## wurtzite AlSb, biaxially strained by -4.5% in the (0001) plane, cell otherwise fixed
GGA-PBEsol results
softest optical mode frequency at q = 0 (negative if unstable): 32.96 cm-1
relative permittivity εr (electronic contribution, averaged over directions): 11.35
long-wavelength refractive index n∞ averaged over polarisation directions: 3.369
observed: unstrained AlSb (F-43m): electronic permittivity 10.24, refractive index 3.4 (approximate)

## wurtzite MgTe (P63mc)
MACE-MPA-0 (machine-learned potential) results
softest optical mode frequency at q = 0 (negative if unstable): 36.44 cm-1

## Br6 Cs2 Os1 (Fm-3m)
MACE-MPA-0 (machine-learned potential) results
softest optical mode frequency at q = 0 (negative if unstable): 27.74 cm-1

## WMoS4, sheet, +2% uniaxial strain in its plane, at right angles to a shortest lattice vector
GFN1-xTB (tight binding) results
softest optical mode frequency at q = 0 (negative if unstable): 114.6 cm-1

## C5 Mo2 V2 W1 (R-3m)
MACE-MPA-0 (machine-learned potential) results
softest optical mode frequency at q = 0 (negative if unstable): -95.24 cm-1

## GeSi4C5 (P3m1)
GFN1-xTB (tight binding) results
softest optical mode frequency at q = 0 (negative if unstable): 117.6 cm-1

## Pb3 Sn1 (R3m)
SevenNet-l3i5 (machine-learned potential) results
softest optical mode frequency at q = 0 (negative if unstable): 16.38 cm-1

## C7 Hf1 Si6 (R3m)
SevenNet-0+D3(BJ) (machine-learned potential) results
softest optical mode frequency at q = 0 (negative if unstable): 49.47 cm-1

## ZrTiSi2 (Pmmm)
GGA-PBEsol results
softest optical mode frequency at q = 0 (negative if unstable): 66.87 cm-1

## Nb1 Se2, 2D slab
PET-MAD-S 1.6 (machine-learned potential) results
softest optical mode frequency at q = 0 (negative if unstable): 137.2 cm-1

## Cd4SSeTe2 (Pm), at 2 GPa
GGA-PBEsol results
softest optical mode frequency at q = 0 (negative if unstable): 16.35 cm-1

## Cr1 N3 V1 W1 (P3m1)
MACE-MPA-0 (machine-learned potential) results
softest optical mode frequency at q = 0 (negative if unstable): 113.2 cm-1

## L12 MnPt3 (Pm-3m), at 1.5 GPa
GGA-PBE results
softest optical mode frequency at q = 0 (negative if unstable): 117.7 cm-1

## KZn4As3 (P4/mmm)
GGA-PBEsol results
softest optical mode frequency at q = 0 (negative if unstable): 31.40 cm-1

## Al2 Ni1 Ru1 (P4/mmm), -0.8% [001] uniaxial strain
GGA-PBE results
softest optical mode frequency at q = 0 (negative if unstable): 159.2 cm-1

## CsCl-type TaMo, biaxially strained by +1.5% in the (111) plane, cell otherwise fixed
SevenNet-l3i5 (machine-learned potential) results
softest optical mode frequency at q = 0 (negative if unstable): 143.4 cm-1

## C1 Mn4 N1 Sn2 (P-3m1)
PET-OMat-S (machine-learned potential) results
softest optical mode frequency at q = 0 (negative if unstable): 59.55 cm-1

## Mg2Zn3O5 (R3m)
PBEsol+D3 results
softest optical mode frequency at q = 0 (negative if unstable): 55.82 cm-1

## Mo1 Ni1 P2 (P63/mmc), +2.4% [0001] uniaxial strain
MACE-MPA-0 (machine-learned potential) results
softest optical mode frequency at q = 0 (negative if unstable): 87.77 cm-1

## Hf2 N4 Ti1 Zr1 (Cm)
PET-MAD-S 1.6 (machine-learned potential) results
softest optical mode frequency at q = 0 (negative if unstable): 115.5 cm-1

## Ta3Mo2CrN6 (P3m1)
MACE-MPA-0 (machine-learned potential) results
softest optical mode frequency at q = 0 (negative if unstable): 58.62 cm-1

## O6 Pb1 Sn2 Sr1 (P4/mmm)
GGA-PBE results
softest optical mode frequency at q = 0 (negative if unstable): -88.28 cm-1

## rock-salt ZnO (Fm-3m), +2% uniaxial strain along [110], other dimensions held
rigid-ion Morse (force field) results
softest optical mode frequency at q = 0 (negative if unstable): 292.3 cm-1

## marcasite-type RuSb2 (Pnnm), +1.5% biaxial strain in the (100) plane
PET-OMat-S (machine-learned potential) results
softest optical mode frequency at q = 0 (negative if unstable): 87.98 cm-1

## Al2 In4 N3 P3 (Cm)
PET-OMat-S (machine-learned potential) results
softest optical mode frequency at q = 0 (negative if unstable): 60.41 cm-1

## 2H-GaP
PET-OMat-S+D3(BJ) (machine-learned potential) results
softest optical mode frequency at q = 0 (negative if unstable): 65.81 cm-1

## Cl4 Li1 Na3 (P-43m)
PET-OMAD-S (machine-learned potential) results
softest optical mode frequency at q = 0 (negative if unstable): 54.39 cm-1

## SnTiSe4 (I-4)
MACE-MPA-0 (machine-learned potential) results
softest optical mode frequency at q = 0 (negative if unstable): 26.42 cm-1

## Mo1 S2 Se2 W1 (P-6m2), (0001) in-plane biaxial strain of +3%
PET-OMAD-S+D3(BJ) (machine-learned potential) results
softest optical mode frequency at q = 0 (negative if unstable): 33.29 cm-1

## Hg1 Mg1 Te2 (P4/mmm)
MACE-MPA-0 (machine-learned potential) results
softest optical mode frequency at q = 0 (negative if unstable): 33.49 cm-1

## Al2 O6 Sn1 Zn1 (P-3m1), (0001) in-plane biaxial strain of +1%
SevenNet-l3i5+D3(BJ) (machine-learned potential) results
softest optical mode frequency at q = 0 (negative if unstable): 65.59 cm-1

## tetragonal BaTiO3 (P4mm), at 2.5 GPa
rigid-ion Morse (force field) results
remark: doubtful
softest optical mode frequency at q = 0 (negative if unstable): 196.4 cm-1